DFT results

## FeSn2F11 (Ibam)
r2SCAN+U shifted to the HSE06 gap results
refractive index in the long-wavelength limit: 1.53
high-frequency relative permittivity: 2.35
real part of the complex refractive index at 589 nm: 1.55
optical anisotropy Δn in the long-wavelength limit: 0.034
Δn(589 nm): 0.038
Abbe number Vd: 43

## Ba3CoScO6 (R-3c)
r2SCAN+U shifted to the HSE06 gap results
refractive index in the long-wavelength limit: 2.06
high-frequency relative permittivity: 4.24
real part of the complex refractive index at 589 nm: 2.11
optical anisotropy Δn in the long-wavelength limit: 0.090
Δn(589 nm): 0.104
Abbe number Vd: 29

## CsAuThTe3 (Cmcm)
r2SCAN+rVV10 shifted to the HSE06 gap results
refractive index in the long-wavelength limit: 2.79
high-frequency relative permittivity: 7.78
real part of the complex refractive index at 589 nm: 3.30
optical anisotropy Δn in the long-wavelength limit: 0.266
Δn(589 nm): 0.347
lowest photon energy with direct absorption coefficient α_dir ≥ 1 μm⁻¹: 2.10 eV

## Na2Ba6Nb2O9(PO4)2 (P-3m1)
r2SCAN shifted to the HSE06 gap results
refractive index in the long-wavelength limit: 1.89
high-frequency relative permittivity: 3.56
real part of the complex refractive index at 589 nm: 1.92
optical anisotropy Δn in the long-wavelength limit: 0.009
Δn(589 nm): 0.008
Abbe number Vd: 38

## NaCa2Br5 (Cmcm)
r2SCAN+rVV10 shifted to the HSE06 gap results
refractive index in the long-wavelength limit: 1.69
high-frequency relative permittivity: 2.85
real part of the complex refractive index at 589 nm: 1.72
optical anisotropy Δn in the long-wavelength limit: 0.018
Δn(589 nm): 0.020
Abbe number Vd: 34

## Ba2AgGaSe5 (Cmc2_1)
r2SCAN+rVV10 shifted to the HSE06 gap results
refractive index in the long-wavelength limit: 2.65
high-frequency relative permittivity: 7.01
real part of the complex refractive index at 589 nm: 2.93
optical anisotropy Δn in the long-wavelength limit: 0.429
Δn(589 nm): 0.779
lowest photon energy with direct absorption coefficient α_dir ≥ 1 μm⁻¹: 1.81 eV

## Ge4TeSe3 (R3m)
r2SCAN shifted to the HSE06 gap + spin-orbit coupling results
refractive index in the long-wavelength limit: 5.33
high-frequency relative permittivity: 28.5
real part of the complex refractive index at 589 nm: 5.26
optical anisotropy Δn in the long-wavelength limit: 0.275
Δn(589 nm): 0.286
lowest photon energy with direct absorption coefficient α_dir ≥ 1 μm⁻¹: 0.43 eV

## Li3NpPu2Te6 (C2/m)
r2SCAN+rVV10 shifted to the HSE06 gap results
refractive index in the long-wavelength limit: 2.80
high-frequency relative permittivity: 7.84
real part of the complex refractive index at 589 nm: 3.29
optical anisotropy Δn in the long-wavelength limit: 0.285
Δn(589 nm): 0.648
lowest photon energy with direct absorption coefficient α_dir ≥ 1 μm⁻¹: 1.78 eV

## KNi(SeO4)2 (P-1)
r2SCAN+U shifted to the HSE06 gap results
refractive index in the long-wavelength limit: 1.94
high-frequency relative permittivity: 3.76
real part of the complex refractive index at 589 nm: 2.15
optical anisotropy Δn in the long-wavelength limit: 0.284
Δn(589 nm): 0.497
lowest photon energy with direct absorption coefficient α_dir ≥ 1 μm⁻¹: 2.31 eV

## K2TlAlO4 (I-4)
r2SCAN shifted to the HSE06 gap results
refractive index in the long-wavelength limit: 1.80
high-frequency relative permittivity: 3.25
real part of the complex refractive index at 589 nm: 1.86
optical anisotropy Δn in the long-wavelength limit: 0.058
Δn(589 nm): 0.058
Abbe number Vd: 17

## K2TeO2F4 (I4/m)
r2SCAN shifted to the HSE06 gap results
refractive index in the long-wavelength limit: 1.50
high-frequency relative permittivity: 2.25
real part of the complex refractive index at 589 nm: 1.51
optical anisotropy Δn in the long-wavelength limit: 0.089
Δn(589 nm): 0.095
Abbe number Vd: 61

## ferric selenite (P6_3/m)
r2SCAN+U shifted to the HSE06 gap results
refractive index in the long-wavelength limit: 1.96
high-frequency relative permittivity: 3.86
real part of the complex refractive index at 589 nm: 2.03
optical anisotropy Δn in the long-wavelength limit: 0.111
Δn(589 nm): 0.124
Abbe number Vd: 18

## KBaTaS4 (P2_1/m)
r2SCAN+rVV10 shifted to the HSE06 gap results
refractive index in the long-wavelength limit: 2.15
high-frequency relative permittivity: 4.61
real part of the complex refractive index at 589 nm: 2.25
optical anisotropy Δn in the long-wavelength limit: 0.063
Δn(589 nm): 0.075
Abbe number Vd: 14

## Na2GeS3 (P2_1/c)
r2SCAN shifted to the HSE06 gap results
refractive index in the long-wavelength limit: 2.06
high-frequency relative permittivity: 4.25
real part of the complex refractive index at 589 nm: 2.14
optical anisotropy Δn in the long-wavelength limit: 0.050
Δn(589 nm): 0.051
Abbe number Vd: 17

## Ca5As3F (I4/mcm)
r2SCAN shifted to the HSE06 gap results
refractive index in the long-wavelength limit: 2.86
high-frequency relative permittivity: 8.15
real part of the complex refractive index at 589 nm: 3.53
optical anisotropy Δn in the long-wavelength limit: 0.107
Δn(589 nm): 0.007
lowest photon energy with direct absorption coefficient α_dir ≥ 1 μm⁻¹: 1.66 eV

## potassium osmate (C2/m)
r2SCAN shifted to the HSE06 gap results
refractive index in the long-wavelength limit: 1.82
high-frequency relative permittivity: 3.31
real part of the complex refractive index at 589 nm: 1.90
optical anisotropy Δn in the long-wavelength limit: 0.046
Δn(589 nm): 0.080
lowest photon energy with direct absorption coefficient α_dir ≥ 1 μm⁻¹: 2.52 eV

## Na3NdAc2Te6 (C2/m)
r2SCAN+rVV10 shifted to the HSE06 gap results
refractive index in the long-wavelength limit: 2.53
high-frequency relative permittivity: 6.41
real part of the complex refractive index at 589 nm: 2.83
optical anisotropy Δn in the long-wavelength limit: 0.117
Δn(589 nm): 0.184
lowest photon energy with direct absorption coefficient α_dir ≥ 1 μm⁻¹: 2.76 eV

## C18H16N2 (P-1)
r2SCAN+rVV10 shifted to the HSE06 gap results
refractive index in the long-wavelength limit: 1.94
high-frequency relative permittivity: 3.78
real part of the complex refractive index at 589 nm: 2.09
optical anisotropy Δn in the long-wavelength limit: 0.670
Δn(589 nm): 0.905
Abbe number Vd: 6.4

## TaMoO5 (C2/c)
r2SCAN+U shifted to the HSE06 gap results
refractive index in the long-wavelength limit: 2.52
high-frequency relative permittivity: 6.36
real part of the complex refractive index at 589 nm: 2.75
optical anisotropy Δn in the long-wavelength limit: 0.562
Δn(589 nm): 0.756
lowest photon energy with direct absorption coefficient α_dir ≥ 1 μm⁻¹: 1.84 eV

## KPm2AgS4 (Cmcm)
r2SCAN+rVV10 shifted to the HSE06 gap results
refractive index in the long-wavelength limit: 2.38
high-frequency relative permittivity: 5.69
real part of the complex refractive index at 589 nm: 2.55
optical anisotropy Δn in the long-wavelength limit: 0.078
Δn(589 nm): 0.091
lowest photon energy with direct absorption coefficient α_dir ≥ 1 μm⁻¹: 2.48 eV

## cubic GeV4S8
r2SCAN shifted to the HSE06 gap results
refractive index in the long-wavelength limit: 3.39
high-frequency relative permittivity: 11.5
real part of the complex refractive index at 589 nm: 3.29
lowest photon energy with direct absorption coefficient α_dir ≥ 1 μm⁻¹: 1.21 eV
calculated optical absorption onset relative to Eg: 0.18 eV
lowest photon energy with direct absorption coefficient α_dir ≥ 10 μm⁻¹: 1.38 eV
expt.: electronic permittivity 12.6 (cubic lacunar spinel, single crystal, 100 K, infrared reflectivity)

## LiCrS2 (P-3m1)
r2SCAN shifted to the HSE06 gap results
refractive index in the long-wavelength limit: 2.70
high-frequency relative permittivity: 7.32
real part of the complex refractive index at 589 nm: 2.98
optical anisotropy Δn in the long-wavelength limit: 0.213
Δn(589 nm): 0.305
lowest photon energy with direct absorption coefficient α_dir ≥ 1 μm⁻¹: 2.83 eV

## La2NiRhO6 (P2_1/c)
r2SCAN+U shifted to the HSE06 gap results
refractive index in the long-wavelength limit: 2.64
high-frequency relative permittivity: 6.96
real part of the complex refractive index at 589 nm: 1.87
optical anisotropy Δn in the long-wavelength limit: 0.266
Δn(589 nm): 0.707
lowest photon energy with direct absorption coefficient α_dir ≥ 1 μm⁻¹: 1.65 eV

## LiAcNH (P4/nmm)
r2SCAN shifted to the HSE06 gap results
refractive index in the long-wavelength limit: 2.48
high-frequency relative permittivity: 6.13
real part of the complex refractive index at 589 nm: 2.69
optical anisotropy Δn in the long-wavelength limit: 0.111
Δn(589 nm): 0.089
lowest photon energy with direct absorption coefficient α_dir ≥ 1 μm⁻¹: 1.90 eV

## Fr2HgTe2 (C2/m)
r2SCAN+rVV10 shifted to the HSE06 gap results
refractive index in the long-wavelength limit: 2.25
high-frequency relative permittivity: 5.04
real part of the complex refractive index at 589 nm: 2.47
optical anisotropy Δn in the long-wavelength limit: 0.548
Δn(589 nm): 0.745
lowest photon energy with direct absorption coefficient α_dir ≥ 1 μm⁻¹: 2.56 eV

## CrW2O6 (P3)
r2SCAN+U shifted to the HSE06 gap results
refractive index in the long-wavelength limit: 2.92
high-frequency relative permittivity: 8.52
real part of the complex refractive index at 589 nm: 2.62
optical anisotropy Δn in the long-wavelength limit: 0.059
Δn(589 nm): 0.357
lowest photon energy with direct absorption coefficient α_dir ≥ 1 μm⁻¹: 0.64 eV

## Ca2La4Ti5O18 (R-3m)
r2SCAN shifted to the HSE06 gap results
refractive index in the long-wavelength limit: 2.26
high-frequency relative permittivity: 5.09
real part of the complex refractive index at 589 nm: 2.33
optical anisotropy Δn in the long-wavelength limit: 0.041
Δn(589 nm): 0.045
Abbe number Vd: 24

## Ce3ZnAlS7 (P6_3)
r2SCAN shifted to the HSE06 gap results
refractive index in the long-wavelength limit: 2.26
high-frequency relative permittivity: 5.09
real part of the complex refractive index at 589 nm: 2.32
optical anisotropy Δn in the long-wavelength limit: 0.076
Δn(589 nm): 0.083
Abbe number Vd: 27

## C19H18O2 (Cc)
r2SCAN+rVV10 shifted to the HSE06 gap results
refractive index in the long-wavelength limit: 1.81
high-frequency relative permittivity: 3.29
real part of the complex refractive index at 589 nm: 1.88
optical anisotropy Δn in the long-wavelength limit: 0.269
Δn(589 nm): 0.313
Abbe number Vd: 17

## CaEu(CN2)Cl2 (Cm)
r2SCAN shifted to the HSE06 gap results
refractive index in the long-wavelength limit: 1.81
high-frequency relative permittivity: 3.29
real part of the complex refractive index at 589 nm: 1.86
optical anisotropy Δn in the long-wavelength limit: 0.228
Δn(589 nm): 0.246
Abbe number Vd: 21

## CsRb3Cr2O8 (P-3m1)
r2SCAN shifted to the HSE06 gap results
refractive index in the long-wavelength limit: 1.77
high-frequency relative permittivity: 3.12
real part of the complex refractive index at 589 nm: 1.82
optical anisotropy Δn in the long-wavelength limit: 0.021
Δn(589 nm): 0.024
Abbe number Vd: 22

## Ra2GdTaO6 (Fm-3m)
r2SCAN shifted to the HSE06 gap results
refractive index in the long-wavelength limit: 2.03
high-frequency relative permittivity: 4.14
real part of the complex refractive index at 589 nm: 2.07
Abbe number Vd: 38
lowest photon energy with direct absorption coefficient α_dir ≥ 1 μm⁻¹: 4.97 eV
calculated optical absorption onset relative to Eg: 0.02 eV